Computed values

r2SCAN run on hexagonal Zn₂CuPdSr₄ [P6̄, No. 174] finished: atomic volume = 33.1 Å3/atom
PET-OMAD-S (machine-learned potential) run on trigonal NbAlHfN₃ [P3m1, No. 156] finished: atomic volume = 10.2 Å3/atom
GFN1-xTB (tight binding) run on Si5CSn4 [R3m], -1% biaxial strain in the (11-20) plane finished: atomic volume = 22.8 Å3/atom
r2SCAN run on cubic Hf₃N₄ finished: atomic volume = 10.8 Å3/atom [experiment: volume 10.75 Å³/atom (diffraction)]